First-principles data

According to PET-OMat-S (machine-learned potential), GaCuO2 (space group Cmc2_1) (pressure: 5 GPa) has a volume of 11 A^3/atom. In experiments on GaCuO2 (R-3m) at ambient pressure, the volume is 11.32 Å³/atom (diffraction).